Simulation summary

C₁₃H₉BrN₂O₂Se in P2₁/c | optPBE-vdW | electron band mass: 5.29 m₀
Li₂Al₂SiS₆ in Cc | SOGGA | computed energy gap: 2.86 eV
titanium dioxide in P6₃/mmc | DD-PBE0 | computed lowest direct bandgap: 6.369 eV; vs experimental value: TiO2 (anatase, I41/amd): smallest direct gap 3.98 eV (experiment quoted from earlier work)
tellurium in P3₁21, under +5.4% shear between [112̄0] and [11̄00] | DFT-HSE06 (remark: doubtful: the cell may not be fully relaxed) | mean nearest-neighbor separation: 2.790 Å | shortest Te–neighbor distance in the first coordination shell: 2.787 Å | maximum first-shell bond length around tellurium: 2.802 Å
Sr₂ZnBN₃ in P4/mmm | BEEF-vdW | mean atomic volume: 16.5 Å^3/atom
V₆IrCo in I4/mmm | DFT-r2SCAN | formation energy from the elements: -0.29 eV atom⁻¹
Na₂AuCoO₄ in Pm, under 8 GPa | vdW-DF-C09 | largest on-site spin moment: 1.467 μB
AgSb2Br12 in P-1, -1.2% biaxial strain in the (001) plane | DFT (LDA) | density of electronic states g(E) within roughly 0.4 eV on either side of the Fermi level: 0.618 states/eV per atom
HfTiP in P6̄2m | DFT-HSE06 | density of electronic states g(E) within roughly 0.2 eV on either side of the Fermi level: 0.441 states/eV per atom
Cd2OTe in I-42d, -0.75% biaxial strain in the (100) plane | DFT-r2SCAN | unit-cell parameter c: 11.29 Å | density: 6.398 g/cm³ | mean nearest-neighbor separation: 2.379 Å | shortest Cd–neighbor distance in the first coordination shell: 2.224 Å | maximum first-shell bond length around cadmium: 2.228 Å | out-of-plane strain ε⊥ for the (100) orientation: 1.191 %
Cu₄Ag₂Al₉ in C2/m | EAM (force field) | G_VRH: 35.97 GPa | E_VRH: 97.20 GPa | ΔE relative to the C2 configuration: 0.419 meV per atom | Poisson's ratio from the Hill-averaged bulk and shear moduli: 0.351 | longitudinal wave speed cL in a polycrystal: 5.561 km s⁻¹ | vt (polycrystal): 2.662 km s⁻¹
MgCd₂Hg₂Se₅ in R3m | PET-OMat-S+D3(BJ) (machine-learned potential) | lowest optical phonon frequency at Γ (imaginary shown as negative): 17.05 cm-1
Ta3V3N10 in Amm2 | LAK | hole effective mass (harmonic mean over directions): 0.497 m₀
Ti₂MoCu in Fm3̄m | DFT-PBEsol | formation energy from the elements: -0.12 eV atom⁻¹
Sr₂ScBiSn₂O₉ in Cmmm | DFT-HSE06 (remark: doubtful: it includes the strain energy of another functional's geometry) | formation energy from the elements: -2.24 eV atom⁻¹
CaSnS₃ in Cmcm | DFT-r2SCAN | computed energy gap: 0.89 eV; vs experimental value: CaSnS3 (orthorhombic, Pnma): band gap 1.72 eV (film)
4Hb-tantalum diselenide in P6₃/mmc, -1.6% uniaxial strain parallel to [112̄0] | rev-vdW-DF2 | density of electronic states g(E) within roughly 0.4 eV on either side of the Fermi level: 0.546 states/eV per atom | E_strain: 2.264 meV per atom | applied uniaxial stress (σ > 0 for tension): -2.241 GPa
lithium arsenate in P4̄3n, (001) biaxial strain, ε = +1.5% | DFT-r2SCAN | optical absorption threshold at 10 per micron: 5.611 eV | power reflection coefficient at 589 nm: 7.147 % | refractive index at 589 nm: 1.730 | k (589 nm): 0.000 | refractive index at 193 nm: 2.097 | k (193 nm): 0.324
Ge₂Si₃ in Imma, (010) biaxial strain, ε = +2% | Tersoff (force field) | mean atomic volume: 21.6 Å^3/atom
Mg₅Zn₂Se₃Te₄ in R3m | DFT-PBEsol | formation energy from the elements: -0.85 eV atom⁻¹
Cs₅LiSbAs in R3m | DFT-r2SCAN | hole effective mass (harmonic mean over directions): 1.165 m₀
Ba₂YInAg₂S₂Se₄ in C2/m, +1.5% axial strain along [100] at fixed cross-section | DFT-HSE06 | computed energy gap: 1.38 eV
Sc₄GeSe₃ in P2/c, -3% equibiaxial strain in (001), other strain components zero | DFT-PBEsol | computed energy gap: 0.00 eV
La₆Bi₃PSe₂ in C2/m | DFT-HSE06 | mean atomic volume: 32.0 Å^3/atom